Q: What does r²SCAN give for AlN (+3% (0001) biaxial strain, out-of-plane dimension fixed)?
A: The ε(0) is 8.9.
Measurements on unstrained AlN (P63mc) find a static permittivity of 8.9.

Q: What does GGA-PBE give for YScGaN3 in P3m1?
A: The ε(0) is 58.0.

Task: estimate the DFT-LDA result for NaBiTi2O6 in P4mm (+1.5% (001) biaxial strain, out-of-plane dimension fixed).
Answer: ε(0) 103.0
Measurements on unstrained Bi0.5Na0.5TiO3 (alloy, perovskite, rhombohedral, R3c) find a static permittivity of 705 (ceramic, 298 K, at 100 kHz, 95% dense, LCR meter).

Task: estimate the GGA-PBE result for Y2O3 in R-3c (lattice fixed to that of In2O3).
Answer: ε(0) 13.0
Measurements on Y2O3 (Ia-3) find a static permittivity of 15 (gate dielectric).

Task: estimate the GGA-PBEsol result for SiO2 in Ama2.
Answer: ε(0) 3.9
Experimentally, SiO2 (amorphous, fused quartz) has a static permittivity of 3.9 (at 1 MHz).

Q: What does GGA-PBE give for rutile GeO2 in P42/mnm (at 10 GPa)?
A: The ε(0) is 13.5.
Experiment gives GeO2 (P42/mnm) at ambient pressure a static permittivity of 14.5 (single crystal, in the basal plane, infrared reflectance).

Task: estimate the GGA-PBEsol result for wurtzite LiF (+1% biaxial strain parallel to (0001)).
Answer: ε(0) 4.5
When unstrained LiF (cubic, Fm-3m) is measured, the static permittivity is 9.

Q: What does GGA-PBEsol give for Sc2O3 in R-3?
A: The ε(0) is 18.8.
Measurements on Sc2O3 (phase not stated) find a static permittivity of 14 (single crystal, 298 K, 50 Hz to 50 kHz).

Q: What does GGA-PBE give for hexagonal LiI (+1.2% biaxial strain parallel to (0001))?
A: The ε(0) is 5.3.
Measurements on unstrained LiI (Fm-3m) find a static permittivity of 16.85.

Task: estimate the GGA-PBE result for 4H-SiC in P63mc (+3% biaxial strain in the (0001) plane).
Answer: ε(0) 10.9
When unstrained SiC (4H, P63mc) is measured, the static permittivity is 9.66 (300 K).

Task: estimate the GGA-PBEsol result for delafossite CuRhO2 (remark: doubtful).
Answer: ε(0) 13.4

Q: What does GGA-PBE give for WTeO6 in R-3 (+2% biaxial strain in the (0001) plane)?
A: The ε(0) is 37.0.

Task: estimate the GGA-PBE result for wurtzite GaP in P6_3mc (uniaxial strain ε = +1.2% along [11-20]) (remark: doubtful).
Answer: ε(0) 12.6
Experiment gives unstrained GaP (cubic, F-43m) a static permittivity of 11.1.

Task: estimate the PBE+D3(BJ) result for ordered W0.5Mo0.5Se2 in Pmma (remark: doubtful).
Answer: ε(0) 14.0

Task: estimate the GGA-PBEsol result for ordered Sc0.5In0.5N in R-3m.
Answer: ε(0) 42.9

Task: estimate the GGA-PBE result for rhombohedral LaAlO3 in R-3c.
Answer: ε(0) 29.4
As measured, it has a static permittivity of 23.4 (perovskite, at microwave frequency).

Task: estimate the DFT-LDA result for AlInN2 in R-3m (+2.25% uniaxial strain along [0001], other dimensions held).
Answer: ε(0) 30.9

Task: estimate the GGA-PBE result for Li4H3O3I in P2_1/m.
Answer: ε(0) 5.1

Task: estimate the GGA-PBEsol result for GaAlP2 in P3m1 (at 0.5 GPa).
Answer: ε(0) 11.5

Q: What does PBE+D3(BJ) give for CdCl2 in R-3m?
A: The ε(0) is 7.0.

Task: estimate the GGA-PBEsol result for zinc-blende AlP in F-43m (+1% biaxial strain in the (110) plane).
Answer: ε(0) 10.6
Experiment gives unstrained AlP (zincblende, F-43m) a static permittivity of 9.8 (298 K).

Task: estimate the GGA-PBEsol result for ZrOS in P-4m2.
Answer: ε(0) 18.0

Q: What does GGA-PBEsol give for ThZr2O6 in P-31m?
A: The ε(0) is 25.4.

Q: What does GGA-PBE give for fluorite-type SrF2?
A: The ε(0) is 7.6.
In the lab, SrF2 (Fm-3m) shows a static permittivity of 6.45 (single crystal, 300 K, at 8.5 GHz).